Computed values

Q: What does revTPSS give for cubic Laves phase Au2Pb?
A: The mean atomic volume is 21.0 Å³/atom.
Experiment gives it a volume of 20.75 Å³/atom (diffraction).

Q: What does PBEsol give for HfGeSi2O8 [Pmmm]?
A: The mean atomic volume is 9.6 Å³/atom.

Q: What does PBEsol give for B2 CoFe?
A: The mean atomic volume is 11.0 Å³/atom.
In the lab, CoFe (Pm-3m) shows a volume of 11.66 Å³/atom (diffraction).

Task: estimate the rigid-ion Morse (force field) result for SnGeO4 [F-43m].
Answer: mean atomic volume 24.7 Å³/atom